With r2SCAN, we obtain for ordered AgBSe0.5Te1.5 [#5] ((001) in-plane biaxial strain of +3%, no out-of-plane cell relaxation) (remark: without LO-TO splitting) a top zone-centre optical mode of 510 1/cm. With HSE06+D3, we obtain for F4Si [#217] (at 6 gigapascals) a volume of 12.0 Å³ per atom. As measured, F4Si (I-43m) at ambient pressure has a volume of 15.83 Å³/atom (diffraction). With mBEEF, we obtain for LaMoN3 [#63] (remark: doubtful) a mh* (harmonic average over directions) of 1.324 m_e. With r2SCAN, we obtain for AgNi4 [#71] a ρ of 9.533 g/cm3, a mean nearest-neighbor separation of 2.436 Å and an avg. distance from Ni to its 12 NNs of 2.549 Å. Calculations on C3SiSn2 [#44] with PBEsol yield a static relative permittivity of 12.8. Calculations on LiNaO2Zn [#156] with AM05 yield a calculated Eg (direct) of 1.780 eV. With rVV10, we obtain for ClGa [#63] (+1.6% [001] uniaxial strain) an average transverse strain of -0.957 %. With MACE-MPA-0+D3(BJ) (machine-learned potential), we obtain for ordered InSe0.75S0.25 [#160] (+0.5% [11-20] uniaxial strain) (remark: without LO-TO splitting) a top zone-centre optical mode of 265 1/cm. Calculations on Au4InSn3 [#25] with PET-MAD-S 1.6 (machine-learned potential) yield a shear modulus (VRH average) of 20.31 GPa, a modulus of elasticity (Hill average) of 56.08 GPa, a ν (Hill average) of 0.381, a longitudinal acoustic velocity (polycrystalline average) of 3.031 km/s, a vt (polycrystal) of 1.330 km/s and a Debye temperature from elastic constants of 157.7 K. Calculations on As2BiGaIn3Sb [#8] with PBEsol yield a volume of 30.5 Å³ per atom. With rev-vdW-DF2, we obtain for ordered Hf0.5Ti0.5Nb4 [#65] a volume of 18.2 Å³ per atom. Calculations on AcO6ScTe [#149] (-1% [0001] uniaxial strain) with r2SCAN yield a strain energy Es of 0.523 meV per atom and an axial stress under uniaxial loading (tensile positive) of -1.124 GPa. Calculations on Ca2I6Sr [#174] with r2SCAN yield a ρ of 4.744 g/cm3, a mean nearest-neighbor separation of 3.377 Å, a lattice parameter a of 8.754 Å, a unit cell dimension c of 4.901 Å, an avg. distance from Sr to its 9 NNs of 3.533 Å and an avg. distance from Ca to its 9 NNs of 3.446 Å. Calculations on B2C2Sr [#127] with PBEsol yield a K0 of 134 GPa. Calculations on Br3Co [#12] with r2SCAN+rVV10 yield an average Co-site bond length (6 nearest neighbors) of 2.390 Å. Calculations on Cr3Si [#225] (uniaxial ε_[001] = +1.6%, ε⊥ = 0) with r2SCAN (remark: doubtful) yield a mean nearest-neighbor separation of 2.515 Å, a shortest Si–neighbor distance in the first coordination shell of 2.515 Å and a distance from silicon to the furthest atom in its first coordination sphere of 2.515 Å.